Calculated properties

When a Zr$_2$Sb(100) slab (space group I4/mmm) (10.2 Å thick) is calculated with HSE06, the density of electronic states g(E) within roughly 0.2 eV on either side of the Fermi level is 0.712 states/eV per atom.
We ran r2SCAN+D4 on a neutral zinc monovacancy (site 3 of 3) in Cd$_4$Zn$_3$Te$_7$ (space group Imm2) (28-atom supercell, referenced to the pure elements) (remark: doubtful: it includes the strain energy of another functional's geometry) and found that its energy of formation is 2.79 eV.
When HgZn2S2Te (space group P3m1) is calculated with r²SCAN, the a is 4.077 angstrom and the c-axis length is 20.39 angstrom.
We ran PBEsol on Y$_6$Al$_2$C (space group Fm$\bar{3}$m) and found that its incompressibility is 63 GPa.
When KNaPtAs$_2$ (space group Cmcm) is calculated with MACE-MPA-0 (machine-learned potential), the G$_{VRH}$ is 8.25 GPa, the Young's modulus (Voigt–Reuss–Hill average) is 21.81 GPa, the highest Γ-point phonon frequency of the simulation cell is 241.8 cm-1, the Poisson's ratio (Voigt–Reuss–Hill average) is 0.322, the isotropic aggregate V$_P$ is 2.437 km s⁻¹ and the isotropic aggregate V$_S$ is 1.250 km s⁻¹.
When a Ti$_2$PdN(11$\bar{2}$0) slab (space group R$\bar{3}$m) (5.9 Å thick) is calculated with HSE06, the density of electronic states g(E) within roughly 0.2 eV on either side of the Fermi level is 0.532 states/eV per atom.
We ran HSE06 on Ba$_3$Lu$_4$O$_9$ (space group R32) and found that its calculated E$_{gap}$ is 4.79 eV. Experiment gives Ba3Lu4O9 (R3) a band gap of 5.64 eV (powder, diffuse reflectance).
When lead at the platinum position (next to 6 Bi) in Pt$_2$Bi$_3$Te (space group P$\bar{3}$) (1-in-12 replacement) is calculated with r²SCAN, the a is 8.227 angstrom, the c-axis length is 5.590 angstrom, the mean dopant–neighbour distance over the 6 closest atoms is 3.107 angstrom and the volumetric strain based on volume per atom is 0.959 %.
When Pd$_5$Cu$_4$ (space group I4/mmm) is calculated with PET-OMat-S (machine-learned potential) (remark: without LO-TO splitting), the highest Γ-point phonon frequency is 210 cm-1.
When NbMoCo4 (space group P-3m1) is calculated with LDA+SOC, the density of electronic states g(E) within roughly 0.4 eV on either side of the Fermi level is 1.544 states/eV per atom.
When Ti$_3$Ni$_3$GeSi$_2$ (space group P$\bar{6}$2m) is calculated with MACE-MPA-0 (machine-learned potential), the E$_f$ is -0.74 eV per atom.
We ran r²SCAN on Zn5Pb3Si4 (space group P-43m) and found that its density of electronic states g(E) within roughly 0.4 eV on either side of the Fermi level is 0.327 states/eV per atom.
When an Au$_5$Zn$_4$Al(110) slab (space group P4/mmm) (6.7 Å thick) is calculated with PET-MAD-S 1.6 (machine-learned potential), the E$_{surf}$ is 0.83 J m-2.
When a TaSn$_2$(100) slab (space group Fddd) (5.6 Å thick) is calculated with HSE06, the density of electronic states g(E) within roughly 0.2 eV on either side of the Fermi level is 0.473 states/eV per atom.
We ran PET-OMat-S (machine-learned potential) on a neutral cobalt monovacancy (13-fold site) in Ti$_5$Co$_6$Cu (space group C2/m) (24-atom supercell, referenced to the pure elements) and found that its energy of formation is 0.78 eV.
When AgCu$_2$SnSe$_4$ (space group I$\bar{4}$2m) is calculated with r²SCAN, the a is 5.793 angstrom and the c-axis length is 11.39 angstrom.